We ran PET-MAD-S 1.6+D3(BJ) (machine-learned potential) on InGa3Se3S [P3m1, #156] (+1.5% axial strain in the [1-100] direction) and found that its lowest zone-center optical phonon frequency (negative if imaginary) is 20.25 cm-1.
We ran PBE+U on RbFe2P6O18 [P-1, #2] and found that its lattice parameter along the a axis is 5.214 Å, its unit cell dimension b is 8.831 Å and its c lattice constant is 9.407 Å.
When hcp Au (+5.4% shear, axes [1-100] and [0001]) is calculated with r2SCAN, the density of states within about 0.2 eV of the Fermi energy is 0.286 states/eV per atom, the ⟨vF⟩ is 13.67 10⁵ m/s and the stress in shear is 1.081 GPa.
We ran WC on Mg5ZnS6 [C2/m, #12] (-1% axial strain in the [100] direction) and found that its energy relative to the unstrained structure is 0.709 meV atom⁻¹ and its stress along the uniaxial loading direction (positive for tension) is -1.306 GPa.
When Ag2CoSn [P4/nmm, #129] (+2.4% shear, axes [001] and [110]) is calculated with LDA, the density of states within about 0.2 eV of the Fermi energy is 0.472 states/eV per atom, the energy relative to the unstrained structure is 1.003 meV atom⁻¹ and the stress in shear is 0.918 GPa.
When MgCu2Se2 [P-4m2, #115] (-0.5% axial strain in the [100] direction) is calculated with rSCAN (remark: doubtful: the gap is so narrow that the bands may be crossed or inverted), the calculated band gap is 0.13 eV.
We ran PBE on MoSiC2 [P-4m2, #115] and found that its volume is 11.9 Å3/atom.
We ran PBEsol on Li2TaNbO6 [R3] and found that its hole effective mass mh* harmonically averaged over directions is 2.056 m_e.
When ordered GaTe0.5Se0.5 [P63mc, #186] is calculated with rev-vdW-DF2 (remark: without LO-TO splitting), the ω_max(Γ) is 283 cm-1.
When MnTiO3-I (-4.5% (0001) biaxial strain, out-of-plane dimension fixed) is calculated with r2SCAN, the hole effective mass mh* harmonically averaged over directions is 2.004 m_e, the maximum local spin moment is 4.325 μ_B, the energy relative to the unstrained structure is 70.84 meV atom⁻¹ and the average in-plane normal stress (+ tensile, − compressive) is -25.20 GPa. Experiment gives unstrained MnTiO3 (R-3) an ordered moment of 4.55 μB (for Mn, at 4.2 K, by neutron diffraction).
When 3C-SiC [F-43m] is calculated with SCAN (remark: doubtful: it includes the strain energy of another functional's geometry), the energy relative to the R3m phase is -725.5 meV atom⁻¹.
When rhombohedral BiFeO3 [R3c] (at 2.5 GPa) is calculated with HSE06, the calculated smallest direct gap is 3.473 eV and the maximum local spin moment is 3.902 μ_B. Measurements on BiFeO3 (R3c) find an ordered moment of 3.9 μB (for Fe, give or take 0.2, including the spin that spreads onto neighbouring oxygen, at 5 K, by inelastic neutron scattering, on a single crystal).
When an ultrathin sheet of Sc2Te3 is calculated with PET-MAD-S 1.6 (machine-learned potential), the lowest zone-center optical phonon frequency (negative if imaginary) is 47.14 cm-1.
We ran GFN1-xTB (tight binding) on C5Si [P3m1, #156] and found that its volume is 7.3 Å3/atom.
When Pb2ZrSnO6 [Pmm2, #25] (biaxial ε∥ = -0.5%, (001) plane) is calculated with optB88-vdW, the hole effective mass mh* harmonically averaged over directions is 0.678 m_e.
When an ultrathin sheet of AgGaBr4 is calculated with HSE06, the valence band maximum below the vacuum level is 7.11 eV.